Simulation summary

The (11-20) surface of InGaNAs (P3m1) (5.6 Å film) was studied in RPBE+D3, where its ionization energy equals 4.6 eV.
A neutral Ti vacancy defect (site 1 of 3) in Ti3AlO6 (R3, rhombohedral) (40-atom supercell) was studied in PBEsol, where its D(E) averaged from about 0.4 eV below to about 0.4 eV above E_F equals 0.500 states/eV per atom.
Within PBEsol, In3Ga3SbP5 (P31m, trigonal) is found to have an electron effective mass of 0.07 mₑ.
A neutral Se vacancy in Hf2SSeTe2 (Cm) (36-atom cell) was studied in PBE+D3(BJ), where its D(E) averaged from about 0.4 eV below to about 0.4 eV above E_F equals 0.273 states/eV per atom.
thorium triselenide (P2_1/m, monoclinic) was studied in LDA (remark: doubtful), where its hole eff. mass (directional harmonic avg.) equals 1.298 mₑ.
TaSi3C4 (P3m1) was studied in PBE, where its cell length a equals 3.151 Å, its lattice parameter c equals 10.66 Å, its ρ_calc equals 5.676 g/cm^3, its ⟨d_NN⟩ equals 1.928 Å and its Ta–neighbour distance averaged over the 4 closest atoms equals 2.079 Å.
The (1 0 0) facet of RuIr5 (C2/m, monoclinic) (8.8 Å thick layer) was studied in LDA, where its ⟨d_NN⟩ equals 2.639 Å, its film thickness t from the outermost nuclear positions equals 6.473 Å and its smallest interatomic separation equals 2.630 Å.
Within PBEsol, the (1 1 0) facet of LiAuCuIn (F-43m, cubic) (6.6 Å thick layer) is found to have a ⟨d_NN⟩ of 2.632 Å, a film thickness t from the outermost nuclear positions of 5.579 Å and a smallest interatomic separation of 2.564 Å.
A neutral Te vacancy defect in Cd2Hg2Se3Te (Pm, monoclinic) (pure-element reservoirs, 32-atom supercell) was studied in MACE-MPA-0+D3(BJ) (machine-learned potential), where its formation energy equals 1.2 eV.
Within optB88-vdW, Hf substituting for Zr in ZrNb2 (Fd-3m) (25% Hf) is found to have a D(E) averaged from about 0.4 eV below to about 0.4 eV above E_F of 1.513 states/eV per atom.
Within vdW-DF-cx, Nb2W2S6TeSe (Pm, monoclinic) is found to have an enthalpy of mixing ΔH_mix from the Pmm2 end members NbWS3Te and NbWS3Se of 1.443 meV per atom.
β-silicon nitride was studied in r²SCAN (remark: doubtful: it includes the strain energy of another functional's geometry), where its formation energy per atom equals -1.3 eV per atom. Experimentally, it has a formation enthalpy of -828 kJ/mol (powder, 298.15 K, fluorine combustion calorimetry).
Within PBE, WMoSO3 (Amm2, orthorhombic) is found to have a D(E) averaged from about 0.4 eV below to about 0.4 eV above E_F of 0.436 states/eV per atom.
The (1 1 1) facet of L12 Fe3Pd (8.6 Å thick layer) was studied in PBE, where its ⟨d_NN⟩ equals 2.589 Å, its film thickness t from the outermost nuclear positions equals 6.529 Å and its smallest interatomic separation equals 2.562 Å.
A neutral As vacancy (next to 1 Ga and 3 In) in InGaAsSb (P3m1) (32-atom cell) was studied in PBE+D3(BJ) (remark: doubtful: the moment doesn't fit the electron count, so bands are partly filled on this k-mesh), where its total spin magnetic moment of the cell equals 0.554 Bohr magnetons and its maximum local spin moment equals 0.103 Bohr magnetons.
barium-I was studied in r2SCAN+D3(BJ), where its D(E) averaged from about 0.4 eV below to about 0.4 eV above E_F equals 1.290 states/eV per atom.
C substituting for N in Li2PNO2 (Cmc21) (25% C) was studied in AM05, where its total spin magnetic moment of the cell equals 1 Bohr magnetons and its maximum local spin moment equals 0.656 Bohr magnetons.
The (100) surface of RuNi7Si4 (C2/m) (5.1 Å film) was studied in PBE, where its work function Φ equals 4.3 eV.
The (1 1 0) facet of HfSnS4 (Imma, orthorhombic) (5.1 Å thick layer) was studied in optB88-vdW, where its calculated bandgap energy equals 1.2 eV.
magnesium metasilicate (C2/m, monoclinic) was studied in SevenNet-l3i5 (machine-learned potential), where its incompressibility equals 119 GPa. In experiments on MgSiO3 (ilmenite), the bulk modulus is 212 GPa (isothermal).
Within PBEsol, KTlBr2 (P-3m1, trigonal) is found to have a cell length a of 4.523 Å, a lattice parameter c of 7.940 Å, a ρ_calc of 4.761 g/cm^3, a ⟨d_NN⟩ of 3.272 Å and a smallest interatomic separation of 3.264 Å.
TiIrO4 (Cmmm, orthorhombic) was studied in PBEsol, where its D(E) averaged from about 0.4 eV below to about 0.4 eV above E_F equals 0.367 states/eV per atom.
An atomically thin sheet of NbWS2Se2 (Cm, monoclinic) (layer count 1) was studied in PET-OMAD-S (machine-learned potential) (remark: doubtful: it includes the strain energy of another functional's geometry), where its formation energy per atom equals -0.9 eV per atom.
Within LDA, GeSn2S3Se3 (Cm, monoclinic) is found to have a calculated bandgap energy of 0.4 eV.